First-principles data

## chalcopyrite silver gallium sulfide [#122], substitutional Sb on the Ga site (SbGa), on 1 of 8 sublattice sites
mBEEF results
computed width of the largest electronic gap close to E$_F$: 1.377 eV
computed energy gap between occupied and unoccupied states: 1.377 eV
measured: undoped AgGaS2 (I-42d): band gap = 2.7 eV (77 K, photoluminescence excitation)

## Co$_5$Cu$_2$ [#12]
PET-OMat-S (machine-learned potential) results
atomic volume: 11 Å³ per atom

## Mg6Ga5Al [Immm], (001) surface, 6.4 Å film
r²SCAN+D3(BJ)+SOC results
workfunction: 3.7 eV

## L21 HfNi$_2$Sn(110) surface, 11.0 Å thick film
TM results
workfunction: 4.3 eV

## Hf$_3$Pt$_3$Ti$_2$ [#193], neutral native Hf interstitial (Hf$_\text{i}$), periodic cell with 32 atoms
v2-sregTM results
density of states within about 0.4 eV of the Fermi energy: 0.964 states/eV per atom

## NbW$_2$(100) surface [#65], 9.6 Å thick film
DFT-HSE06 results
remark: doubtful: it includes the strain energy of another functional's geometry
surface energy σ: 3.9 J m-2

## TaRu3B [Pm-3m], neutral Ta vacancy, 35-atom cell, from the pure elements
SCAN+rVV10 results
remark: doubtful: it includes the strain energy of another functional's geometry
E$_{form}$: 4.7 eV

## potassium hydrosulfide (KHS) [#160]
mBEEF results
computed energy gap: 4.2 eV

## GaSeZr [#129], substitutional P on the Se site (PSe), on 1 of 8 sublattice sites
DFT-HSE06 results
energy of substitution: 0.7 eV

## As$_2$Nb$_5$Si [#15]
r²SCAN+SOC results
density of states within about 0.4 eV of the Fermi energy: 0.518 states/eV per atom

## Ge$_3$I$_2$S$_2$ [#12], free-standing 2D crystal, 1L
rVV10 results
E$_{vac}$ − E$_{VBM}$: 5.6 eV

## CdHgO$_6$V$_2$ [#1]
HSE06+D3(BJ) results
remark: doubtful
directional harmonic mean hole mass ⟨1/m$_h$*⟩⁻¹: 0.479 m_e

## RuTa$_2$ [#123]
r²SCAN+SOC results
formation energy per atom: -0.3 eV atom⁻¹

## Al$_6$ScTi [#123], neutral Al-on-Ti antisite defect (AlTi), 64-atom cell, chemical potentials of the pure elements
DFT-r2SCAN results
E$_{form}$: 2.1 eV

## TaW$_6$ [#148]
r²SCAN+rVV10 results
remark: doubtful: it includes the strain energy of another functional's geometry
formation energy per atom: 0.0 eV atom⁻¹

## fcc ruthenium monohydride(110) surface, 9.8 Å thick film
HISS results
density of states within about 0.2 eV of the Fermi energy: 0.465 states/eV per atom